perovskite TmCoO3: theory against experiment

Volume
- expt.: 10.13 Å³/atom (diffraction)
- calculated, PBE+U: 10.2 Å³/atom
- calculated, r²SCAN+U: 9.94 Å³/atom
- calculated, DFT-PBE: 10.2 Å³/atom
- calculated, r²SCAN+rVV10: 9.81 Å³/atom